According to PBEsol, SnSiO4 (space group Cmmm, no. 65) has a volume of 10 Å³ per atom.

According to PBE, Co2AgCu (space group P4mm) has a volume of 13 Å³ per atom.

According to SevenNet-0 (machine-learned potential), GaAlO3 (space group R-3) has a volume of 9 Å³ per atom.

According to PBE, Si2GeSn (space group R3m) has a volume of 25 Å³ per atom.

At the PBEsol level, PtSn4-type IrSn4 shows a volume of 23 Å³ per atom. Measurements on IrSn4 (I41/acd) find a volume of 22.66 Å³/atom (diffraction).

According to PBE, titanium molybdenum nitride (TiMoN2) (space group P-3m1, no. 164) has a volume of 10 Å³ per atom.

At the PBE level, wurtzite indium(III) arsenide shows a volume of 29 Å³ per atom. In the lab, InAs (F-43m) shows a volume of 27.79 Å³/atom (diffraction).

According to SevenNet-l3i5 (machine-learned potential), ScTaRuFe intermetallic (space group P4mm, no. 99) has a volume of 15 Å³ per atom.

According to SevenNet-l3i5 (machine-learned potential), InGa2Al2Sb2As3 (space group Cm, no. 8) has a volume of 27 Å³ per atom.

At the r2SCAN level, osmium disulfide (space group Pnnm, no. 58) shows a volume of 16 Å³ per atom. Experiment gives OsS2 (Pa-3) a volume of 14.79 Å³/atom (diffraction).

According to PBE+D3(BJ), Zr2SSe2Te (space group Pm, no. 6) has a volume of 25 Å³ per atom.

At the SevenNet-0 (machine-learned potential) level, Ba2TiPbO6 (space group P4mm) shows a volume of 15 Å³ per atom.

According to rigid-ion Morse (force field), Zr2SnGeO8 (space group I-42m, no. 121) has a volume of 11 Å³ per atom.

At the MACE-MPA-0 (machine-learned potential) level, CoNi2Si4Ge2 (space group Imm2, no. 44) shows a volume of 14 Å³ per atom.

According to optB88-vdW, HfSnSe4 (space group P2/m) has a volume of 27 Å³ per atom.

According to SevenNet-0 (machine-learned potential), cesium rubidium tin bromide (CsRb2Sn3Br9) (space group P-3m1, no. 164) has a volume of 40 Å³ per atom.

According to PBE+D3(BJ), SrSbSe2F (space group P4/nmm, no. 129) has a volume of 24 Å³ per atom.

At the MACE-MPA-0 (machine-learned potential) level, Mn3Ir intermetallic (space group P6_3/mmc, no. 194) shows a volume of 12 Å³ per atom.

According to PBEsol, yttrium platinum tin germanide (Y4Pt4Sn3Ge) (space group P-43m, no. 215) has a volume of 23 Å³ per atom.

According to PET-MAD-S 1.6 (machine-learned potential), aluminum indium nitride (AlInN2) (space group P4/mmm, no. 123) has a volume of 11 Å³ per atom.

According to PBEsol, GeSc2SeTe3 (space group Imm2, no. 44) has a volume of 27 Å³ per atom.

At the PET-MAD-S 1.6 (machine-learned potential) level, Ag3CrO4Cl (space group P4/nmm) shows a volume of 16 Å³ per atom. When it is measured, the volume is 16.10 Å³/atom (293 K, diffraction).

According to PBEsol, Ag2CuAl intermetallic (space group P3m1, no. 156) has a volume of 15 Å³ per atom.

According to PBE, zirconium hafnium oxide (ZrHfO4) (space group I-4m2, no. 119) has a volume of 14 Å³ per atom.

According to PBEsol, MoFeGa (space group I4mm) (remark: doubtful) has a volume of 13 Å³ per atom.

According to PBE, M'-yttrium tantalate (space group P2/c, no. 13) has a volume of 13 Å³ per atom. As measured, YTaO4 (P2/c) has a volume of 12.22 Å³/atom (diffraction).

According to PET-OMat-S (machine-learned potential), Mg6SbAs3 (space group R-3m, no. 166) has a volume of 25 Å³ per atom.

According to MACE-MPA-0+D3(BJ) (machine-learned potential), bulk Janus 3R-MoSSe has a volume of 19 Å³ per atom.

According to MACE-MPA-0 (machine-learned potential), K4AgAuBi2 intermetallic (space group C2/m, no. 12) has a volume of 36 Å³ per atom.

According to PBE, diamond-cubic Ge (space group Fd-3m) has a volume of 24 Å³ per atom. In experiments on it, the volume is 22.63 Å³/atom (diffraction).

According to PET-OMat-S (machine-learned potential), Mg3Cd4 (space group C2/m) has a volume of 22 Å³ per atom.

According to PET-OMat-S (machine-learned potential), lithium chloride (space group I4/mmm, no. 139) has a volume of 17 Å³ per atom. In experiments on LiCl (Fm-3m), the volume is 17.00 Å³/atom (diffraction).